Simulation summary

crystal  space group  case  lab value  functional  remark  result
Cu<sub>2</sub>CrSbTe<sub>4</sub>  #166  superlattice with 1/1 periodicity  -  MACE-MPA-0 (machine-learned potential)  -  ΔE<sub>f</sub> 0.05 eV atom⁻¹
Hf<sub>4</sub>Ga<sub>2</sub>BC  #160  superlattice with 1/1 periodicity  -  HSE06  -  average volume per atom 17.0 Å3/atom
Pt<sub>4</sub>CuAl<sub>3</sub>  #47  -  -  r²SCAN  -  ΔE<sub>f</sub> -0.90 eV atom⁻¹
BaPdAgSb<sub>2</sub>  #129  -  -  PET-MAD-S 1.6 (machine-learned potential)  -  bulk modulus 64 GPa
Cu<sub>2</sub>AlGaO<sub>4</sub>  #187  superlattice with 2/2 periodicity  CuAl0.5Ga0.5O2 (alloy, R-3m): band gap = 2.84 eV (optical absorption)  HSE06  -  theoretical E<sub>g</sub> 2.77 eV
Cs<sub>2</sub>Al<sub>2</sub>BiAsH<sub>2</sub>  #156  superlattice with 2/2 periodicity  -  HSE06  -  mass density 4.564 g/cm^3; mean NN distance 2.194 Å; unit-cell parameter a 4.354 Å; length of lattice vector c 26.84 Å; average nearest-neighbor distance around Bi (CN = 3) 2.705 Å; average nearest-neighbor distance around As (CN = 3) 2.600 Å
NbZn2Tl  P4/mmm  -  -  vdW-DF-cx  -  average volume per atom 16.8 Å3/atom
Hf2TaNbSi2  Pma2  1 + 1 superlattice  -  HSE06  doubtful: it includes the strain energy of another functional's geometry  ΔE<sub>f</sub> -0.74 eV atom⁻¹
TaAu<sub>3</sub>Zn<sub>2</sub>  #123  -  -  r²SCAN  -  theoretical E<sub>g</sub> 0.00 eV
HoOH  #216  -  -  PBEsol+SOC  -  theoretical E<sub>g</sub> 0.37 eV
TiSiO<sub>4</sub>  #109  -  -  rSCAN  doubtful: it includes the strain energy of another functional's geometry  ΔE<sub>f</sub> -3.06 eV atom⁻¹
Mn2Cu5Ni5  Pmm2  1 + 1 superlattice  -  HISS  not the ground state  theoretical E<sub>g</sub> 0.00 eV